{"compound": "germanium(IV) nitride (Ge3N4)", "space_group": "I-43d, #220", "system": "neutral fluorine in an interstitial position, 28-atom host supercell", "method": "PBE", "total spin moment per cell [Bohr magnetons]": 1, "highest spin magnetic moment among all atomic sites [Bohr magnetons]": 0.092}
{"compound": "PtNiGe2(100) surface", "space_group": "Pmn21, #31", "system": "7.3 Å thin film", "method": "PW91", "work function φ [eV]": 4.66}
{"compound": "CoCu4", "space_group": "C2/m", "method": "MACE-MPA-0 (machine-learned potential)", "bulk modulus K [GPa]": 140}
{"compound": "TiTaSi4", "space_group": "Amm2, #38", "system": "neutral titanium monovacancy, 30-atom cell, chemical potentials of the pure elements", "method": "r2SCAN+SOC", "remark": "doubtful: it includes the strain energy of another functional's geometry", "E_f [eV]": 2.02}
{"compound": "SnSi2Ge3(100) surface", "space_group": "I-4m2, #119", "system": "8.1 Å slab, dangling bonds saturated with H", "method": "PBE", "remark": "doubtful: it includes the strain energy of another functional's geometry", "surface energy referenced to the bulk and molecular H2 [J/m^2]": 0.268}
{"compound": "In2AlSb3", "space_group": "I-4m2, #119", "method": "MACE-MPA-0 (machine-learned potential)", "formation energy from the elements [eV per atom]": -0.13}
{"compound": "Sb8PTe11", "system": "2D form", "method": "r2SCAN", "remark": "doubtful", "highest spin magnetic moment among all atomic sites [Bohr magnetons]": 0.022}
{"compound": "2H-tantalum(IV) sulfide", "system": "2D form, 1-layer", "experiment": "TaS2 (P63/mmc): work function 5.6 eV", "method": "PBE", "work function φ [eV]": 5.99}
{"compound": "CuGaSSe", "space_group": "Cc, #9", "experiment": "CuGaSSe (I-42d): band gap 2.08 eV (experimental value quoted from Samanta)", "method": "HSE06", "calculated band-gap energy [eV]": 1.77}
{"compound": "rock-salt ZnO", "space_group": "Fm-3m", "system": "(110) surface, 13.8 Å film", "method": "rigid-ion Morse (force field)", "specific surface energy [J/m^2]": 1.94}
{"compound": "BaCuRuAs2", "space_group": "I-4m2, #119", "system": "calcium at the barium position, sublattice concentration 1/5", "method": "rSCAN", "electronic density of states near the Fermi level (within about 0.4 eV) [states/eV per atom]": 0.713}
{"compound": "La2Y3LuO9", "space_group": "Cm, #8", "system": "neutral yttrium monovacancy (site 2 of 3), 30-atom host supercell", "method": "PBEsol", "total spin moment per cell [Bohr magnetons]": 3, "highest spin magnetic moment among all atomic sites [Bohr magnetons]": 0.627}
{"compound": "Zr2InC MAX phase", "space_group": "P63/mmc", "system": "neutral C vacancy, 32-atom cell", "method": "PBEsol", "electronic density of states near the Fermi level (within about 0.4 eV) [states/eV per atom]": 0.421}
{"compound": "HfTiZr2O8", "space_group": "I-42m", "system": "V substituting for Hf, 1 in 5", "method": "LDA+U", "total spin moment per cell [Bohr magnetons]": 1, "highest spin magnetic moment among all atomic sites [Bohr magnetons]": 1.117}
{"compound": "SnPtS4", "space_group": "C2/m, #12", "system": "2D form, 1-layer", "method": "r2SCAN+D3(BJ)", "cleavage energy E_cl [J/m^2]": 0.32}
{"compound": "PtNiGeSi", "space_group": "P4mm, #99", "method": "PBEsol", "Fermi velocity averaged over the Fermi surface [10⁵ m/s]": 6.357}
{"compound": "TlGa3Ge4Te4", "space_group": "Cm, #8", "system": "2D form, 2 monolayers", "method": "revPBE+D3(BJ)", "remark": "doubtful", "electron affinity [eV]": 4.28}
{"compound": "RuNiAl2", "space_group": "P4/mmm", "system": "(110) surface, 8.4 Å film", "method": "PBEsol", "electronic density of states near the Fermi level (within about 0.2 eV) [states/eV per atom]": 0.550}
{"compound": "ordered Sc0.5Ga0.5N", "space_group": "R-3m, #166", "system": "lead at the gallium position, sublattice concentration 1/7", "method": "PBE", "total spin moment per cell [Bohr magnetons]": 1, "highest spin magnetic moment among all atomic sites [Bohr magnetons]": 0.251}
{"compound": "AuAg(010) surface", "space_group": "Pmmn, #59", "system": "10.1 Å thin film", "method": "revPBE", "electronic density of states near the Fermi level (within about 0.2 eV) [states/eV per atom]": 0.269}
{"compound": "ScAl3N4", "space_group": "Pm-3m", "system": "neutral Al vacancy, 32-atom cell", "method": "HSE06", "remark": "doubtful: the moment doesn't fit the electron count, so bands are partly filled on this k-mesh", "calculated max. energy gap near E_F [eV]": 2.973, "calculated energy gap between occupied and unoccupied states [eV]": 0.000, "total spin moment per cell [Bohr magnetons]": 2.229, "highest spin magnetic moment among all atomic sites [Bohr magnetons]": 0.172}
{"compound": "LiPdO6Cl", "space_group": "P312", "system": "neutral H interstitial, 27-atom cell, from the pure elements", "method": "PBE", "E_f [eV]": -1.36}
{"compound": "HfZrSiO6", "space_group": "P1", "method": "GW (G₀W₀@PBEsol)", "calculated band-gap energy [eV]": 6.74}
{"compound": "CaFCl", "space_group": "P63/mmc, #194", "system": "neutral hydrogen in an interstitial position, 24-atom cell, chemical potentials of the pure elements", "method": "RPBE", "remark": "doubtful: it includes the strain energy of another functional's geometry", "E_f [eV]": 2.81}